Computed values

HSE06+D3 gives As$_2$B$_3$P (Cc, #9) a calculated direct gap E$_g$^dir of 2.56 eV, a calculated band gap with SOC of 1.75 eV, a mass density of 4.72 g cm⁻³ and a formation energy ΔE$_{cp}$ relative to the most competing phases of 4 meV per atom. hybrid DFT (HSE06) predicts that La$_6$O$_{12}$W (R$\bar{3}$, #148) has a calculated direct gap E$_g$^dir of 4.60 eV. hybrid DFT (HSE06) predicts that HfO$_3$Zn (R3c, #161) has a calculated direct gap E$_g$^dir of 5.38 eV and a calculated band gap with SOC of 5.38 eV. hybrid DFT (HSE06) predicts that AlGaTe$_3$ (Cm, #8) has a calculated direct gap E$_g$^dir of 1.26 eV, a calculated band gap with SOC of 1.03 eV, a mass density of 4.90 g cm⁻³ and a formation energy ΔE$_{cp}$ relative to the most competing phases of 19 meV per atom. hybrid DFT (HSE06) predicts that Ba3SrC6 (Cm) has a calculated direct gap E$_g$^dir of 1.13 eV and a calculated band gap with SOC of 1.13 eV. hybrid DFT (HSE06) gives tetragonal BaO$_4$W a calculated direct gap E$_g$^dir of 6.35 eV. hybrid DFT (HSE06) predicts that Ba$_2$BeO$_4$Sr (P2$_1$/m, #11) has a calculated direct gap E$_g$^dir of 3.92 eV. hybrid DFT (HSE06) gives B$_3$KO$_7$Se (P2$_1$/c, #14) a calculated direct gap E$_g$^dir of 6.17 eV, a calculated band gap with SOC of 6.16 eV, a mass density of 2.33 g cm⁻³ and a formation energy ΔE$_{cp}$ relative to the most competing phases of -10 meV per atom. In the lab, O5V2 (Pmmn) shows a smallest direct gap of 2.3 eV (powder, diffuse reflectance). hybrid DFT (HSE06) predicts that O$_5$V$_2$ (P4/n, #85) has a calculated direct gap E$_g$^dir of 2.64 eV. hybrid DFT (HSE06) gives ordered AlAs$_{0.5}$P$_{0.5}$ (Pna2$_1$, #33) a calculated direct gap E$_g$^dir of 2.52 eV and a calculated band gap with SOC of 2.45 eV. hybrid DFT (HSE06) predicts that AsB$_7$P$_6$ (R3, #146) has a calculated direct gap E$_g$^dir of 2.98 eV and a calculated band gap with SOC of 1.92 eV. hybrid DFT (HSE06) gives CuS$_5$TaZr (Cmc2$_1$, #36) a calculated direct gap E$_g$^dir of 0.68 eV and a calculated band gap with SOC of 0.68 eV. hybrid DFT (HSE06) predicts that ordered InSe$_{0.75}$S$_{0.25}$ (P6$_3$mc, #186) has a calculated direct gap E$_g$^dir of 1.28 eV. DFT (r2SCAN) predicts that Li$_2$O$_9$Pt$_2$Ti$_2$ (P$\bar{3}$c1, #165) has a calculated direct gap E$_g$^dir of 2.22 eV. r2SCAN+U predicts that Ac$_2$AlFeO$_6$ (Fm$\bar{3}$m, #225) has a calculated direct gap E$_g$^dir of 2.57 eV. hybrid DFT (HSE06) predicts that Hf$_2$O$_7$Tm$_2$ (P1, #1) (remark: 4f levels left out) has a calculated direct gap E$_g$^dir of 6.03 eV. hybrid DFT (HSE06) gives Au$_2$O$_6$Te (P2$_1$/c, #14) a calculated direct gap E$_g$^dir of 1.60 eV. hybrid DFT (HSE06) predicts that Cd$_2$Hg$_2$Se$_3$Te (C2, #5) has a calculated direct gap E$_g$^dir of 0.65 eV and a calculated band gap with SOC of 0.48 eV. In the lab, O2Sn (rutile, P42/mnm) shows a band gap of 3.5 eV. hybrid DFT (HSE06) predicts that O$_2$Sn (Pbcn, #60) has a calculated direct gap E$_g$^dir of 3.08 eV. hybrid DFT (HSE06) predicts that In$_2$SSe$_2$ (R3m, #160) has a calculated direct gap E$_g$^dir of 1.59 eV and a calculated band gap with SOC of 1.43 eV. hybrid DFT (HSE06) gives I$_3$Re (C2/m, #12) a calculated direct gap E$_g$^dir of 1.12 eV and a calculated band gap with SOC of 1.12 eV. In experiments on PSi (Cmc21), the band gap is 1.71 eV. hybrid DFT (HSE06) predicts that PSi (P4/m, #83) has a calculated direct gap E$_g$^dir of 2.08 eV. hybrid DFT (HSE06) gives Cr$_3$S$_6$Ti (P$\bar{3}$1c, #163) a calculated direct gap E$_g$^dir of 1.68 eV. hybrid DFT (HSE06) predicts that Al$_2$As$_2$Ca$_4$Se$_3$ (R$\bar{3}$m, #166) has a calculated direct gap E$_g$^dir of 1.85 eV and a calculated band gap with SOC of 1.37 eV. hybrid DFT (HSE06) predicts that H$_3$Rb$_3$S$_2$Se (P2$_1$/m, #11) has a calculated direct gap E$_g$^dir of 4.00 eV and a calculated band gap with SOC of 3.94 eV. hybrid DFT (HSE06) predicts that Lu$_2$O$_6$U (P$\bar{3}$m1, #164) has a calculated direct gap E$_g$^dir of 3.34 eV. DFT (r2SCAN) predicts that La$_3$Mg$_2$Se$_6$Te$_2$Y (P2$_1$/c, #14) has a calculated direct gap E$_g$^dir of 2.13 eV. hybrid DFT (HSE06) gives LuO$_3$Sc (R$\bar{3}$, #148) a calculated direct gap E$_g$^dir of 6.38 eV. As measured, AgBiO3 (R-3) has an optical gap of 0.8 eV (diffuse reflectance) and a density of 8.18 g/cm³ (ilmenite-type, 296 K, from unit cell, neutron powder diffraction). hybrid DFT (HSE06) predicts that ilmenite AgBiO$_3$ has a calculated direct gap E$_g$^dir of 0.51 eV, a calculated band gap with SOC of 0.45 eV, a mass density of 8.04 g cm⁻³ and a formation energy ΔE$_{cp}$ relative to the most competing phases of 85 meV per atom. hybrid DFT (HSE06) predicts that In$_2$MgTe$_4$ (I$\bar{4}$, #82) has a calculated direct gap E$_g$^dir of 2.02 eV. hybrid DFT (HSE06) predicts that SrLaMgFeO5 (P4mm) has a calculated direct gap E$_g$^dir of 3.74 eV, a mass density of 5.40 g cm⁻³ and a formation energy ΔE$_{cp}$ relative to the most competing phases of 76 meV per atom. hybrid DFT (HSE06) gives Al$_{10}$Ca$_3$Te$_{20}$Zn$_3$ (P1, #1) a calculated direct gap E$_g$^dir of 2.20 eV.